{"compound": "Ag5Al7", "space_group": "Pm", "system": "neutral Ag vacancy (site 2 of 5), 24-atom cell, Al-rich", "method": "vdW-DF3-opt2", "remark": "doubtful: it includes the strain energy of another functional's geometry", "formation energy [eV]": 0.49}
{"compound": "Ca2Zn4InGa3", "space_group": "P-4m2", "system": "Mg_In, 1/4 substitution", "method": "DFT-HSE06", "density of states within about 0.4 eV of the Fermi level [states/eV per atom]": 0.303}
{"compound": "Ca2AuP", "space_group": "Cm", "method": "evGW0@r²SCAN", "calculated band gap [eV]": 0.99}
{"compound": "Ca4AuZn", "space_group": "P4/mmm", "system": "(101) face, 10.5 Å thin film", "method": "r²SCAN+D3(BJ)-ATM", "work function [eV]": 2.74}
{"compound": "Y6TaNbO14", "space_group": "C2/m", "system": "V_Y⁰ (site 3 of 3), supercell size: 44 atoms", "method": "DFT-PBEsol", "remark": "doubtful: the moment doesn't fit the electron count, so bands are partly filled on this k-mesh", "net spin moment of the cell [μB]": 2.748, "largest spin moment on one atom [μB]": 0.686}
{"compound": "K2SrSnCl6", "space_group": "R3", "method": "DFT-HSE06", "calculated widest gap near the Fermi level [eV]": 4.713, "calculated gap between filled and empty levels [eV]": 4.713}
{"compound": "Sb2Si2O7", "space_group": "C2/m", "method": "TPSS", "calculated band gap [eV]": 2.12}
{"compound": "Li2Ba2SbBi", "space_group": "P-6m2", "system": "(11-20) face, 12.3 Å thin film", "method": "TASK", "electron affinity [eV]": 1.45}
{"compound": "orthorhombic perovskite YGaO3", "system": "(100) face, 11.1 Å thin film", "method": "DFT-PBEsol", "ionization potential [eV]": 6.28}
{"compound": "SC16 GaAs", "space_group": "Pa-3", "method": "r²SCAN50", "calculated widest gap near the Fermi level [eV]": 1.877, "calculated gap between filled and empty levels [eV]": 1.877, "measured": "GaAs (phase not stated): band gap = 1.43 eV (near room temperature)"}
{"compound": "Sc2Se", "space_group": "P-3m1", "system": "V_Sc⁰, supercell size: 27 atoms", "method": "DFT-r2SCAN", "density of states within about 0.4 eV of the Fermi level [states/eV per atom]": 0.995}
{"compound": "Pd11SiIn4", "space_group": "Immm", "system": "middle pair", "method": "DFT-PBEsol", "density of states within about 0.4 eV of the Fermi level [states/eV per atom]": 0.387}
{"compound": "KErS2", "space_group": "R-3m", "system": "Pb substituting for Er, 1 in 7", "method": "DFT-r2SCAN", "net spin moment of the cell [μB]": 19, "largest spin moment on one atom [μB]": 2.962}
{"compound": "AgCd2AlS4", "space_group": "I-42m", "method": "DFT-r2SCAN", "elastic constant C44 [GPa]": 26.16, "highest zone-centre vibration of the computed cell [cm⁻¹]": 427.5, "Poisson's ratio (Hill average)": 0.368, "longitudinal speed of sound in a polycrystal [km/s]": 4.545, "transverse speed of sound in a polycrystal [km/s]": 2.076, "elastic Debye temperature [K]": 244.0}
{"compound": "Fe4CoPt2Ni", "space_group": "P4mm", "system": "(110) face, 7.5 Å thin film", "method": "DFT-r2SCAN", "mean distance to the nearest neighbour [Å]": 2.483, "distance between the film's outermost nuclei [Å]": 6.228, "shortest distance between two atoms [Å]": 2.320}
{"compound": "Zr4AlC2Sb", "space_group": "P-6m2", "system": "(11-20) face, 8.3 Å thin film", "method": "DFT-r2SCAN", "density of states within about 0.2 eV of the Fermi level [states/eV per atom]": 0.461}
{"compound": "Rh5Co8Ni3", "space_group": "P3m1", "system": "Pt_Co (site 1 of 8), x_Pt = 12.5%", "method": "DFT-r2SCAN", "density of states within about 0.4 eV of the Fermi level [states/eV per atom]": 0.940, "spin polarisation near the Fermi level [%]": -41.49, "net spin moment of the cell [μB]": 17.87, "largest spin moment on one atom [μB]": 2.023}
{"compound": "PtNi2", "space_group": "C2/m", "system": "(100) face, 15.4 Å thin film", "method": "DFT (LDA)", "density of states within about 0.2 eV of the Fermi level [states/eV per atom]": 1.765, "spin polarisation near the Fermi level [%]": -64.71, "largest spin moment on one atom [μB]": 0.831}
{"compound": "K2SrBe2F8", "space_group": "R-3m", "system": "Ga substituting for Be, 1 in 8", "method": "DFT-HSE06", "substitution energy [eV]": 5.22}
{"compound": "montroydite (HgO)", "space_group": "Pnma", "system": "Fe_Hg, 1/16 substitution", "method": "r²SCAN+rVV10", "lattice constant a [Å]": 6.727, "lattice constant b [Å]": 5.319, "lattice constant c [Å]": 3.501, "mean distance from the doped site to its 2 nearest neighbours [Å]": 1.864, "change in volume per atom [%]": -2.254}
{"compound": "SrAlGeH", "space_group": "P3m1", "method": "DFT-r2SCAN", "lattice constant a [Å]": 4.240, "lattice constant c [Å]": 4.984, "measured": "a = 4.242 Å (295 K, powder X-ray diffraction)"}
{"compound": "CoPtNi6", "space_group": "P-6m2", "system": "Pt_Ni⁰ (site 2 of 2), supercell size: 24 atoms", "method": "DFT-r2SCAN", "mean outward shift of the defect site's first shell of neighbours [Å]": 0.046, "largest shift of a host atom [Å]": 0.073}
{"compound": "YNbSi", "space_group": "I4/mmm", "method": "DFT-HSE06", "calculated band gap [eV]": 0.00}
{"compound": "CaCu2As2", "space_group": "P4/nmm", "method": "SevenNet-0 (machine-learned potential)", "formation energy [eV per atom]": -0.50}
{"compound": "TaNb2Si6", "space_group": "C222", "method": "OFR2", "density of states within about 0.4 eV of the Fermi level [states/eV per atom]": 0.303}
{"compound": "MgCu2SiS3Se", "space_group": "Cm", "system": "O_S (site 1 of 2), 1/15 substitution", "method": "GW (G0W0 from r²SCAN)", "calculated widest gap near the Fermi level [eV]": 2.291, "calculated gap between filled and empty levels [eV]": 2.291}
{"compound": "Ti4CP2N", "space_group": "P-3m1", "system": "As_P, 1/8 substitution", "method": "PET-MAD-S 1.6 (machine-learned potential)", "substitution energy [eV]": 0.55}
{"compound": "Ti3InN2", "space_group": "P63/mmc", "system": "V_In⁰, 48-atom supercell, elemental reference states", "method": "r²SCAN+D3(BJ)", "formation energy [eV]": 2.36}
{"compound": "ordered Ga0.8Al0.2As", "space_group": "Imm2", "method": "DFT-PBEsol", "mean electron effective mass [electron masses]": 0.04}
{"compound": "Rh3Al4", "space_group": "R-3m", "method": "SCAN+rVV10", "remark": "doubtful: it includes the strain energy of another functional's geometry", "formation energy [eV per atom]": -1.10}
{"compound": "YAu4Sn", "space_group": "P4/mmm", "system": "neutral Y vacancy, 24-atom cell, from the pure elements", "method": "DFT-HSE06", "remark": "doubtful: it includes the strain energy of another functional's geometry", "formation energy [eV]": 3.88}
{"compound": "ZrSi2", "space_group": "Cmcm", "system": "(100) surface, 5.5 Å film", "method": "DFT-HSE06", "density of states within about 0.2 eV of the Fermi level [states/eV per atom]": 0.590}